First-principles data

K2CaC2O6 (space group #166), +1.5% biaxial strain parallel to (0001) | MACE-MPA-0 (machine-learned potential) | volume per atom: 15 A^3/atom; vs observed: unstrained K2CaC2O6 (R-3m): volume = 13.80 Å³/atom (diffraction)
ordered Cd0.5Hg0.5S (space group #115), [110]–[001] shear strain: +6.75% | CHGNet 0.3.0+D3(BJ) (machine-learned potential) | lowest Γ-point phonon frequency excluding acoustic modes (imaginary reported as negative): 22.80 1/cm
barium lutetium niobium oxide Ba2LuNbO6 (space group #123), P4/mmm site ordering, fraction of unlike pairs = 33% | DFT-PBEsol (remark: doubtful: it includes the strain energy of another functional's geometry) | energy relative to the Fm-3m ordering: 98.61 meV atom⁻¹
ordered Cd0.2Zn0.8Se (space group #119), -1% biaxial strain parallel to (100) | PBE+D3 | volume per atom: 24 A^3/atom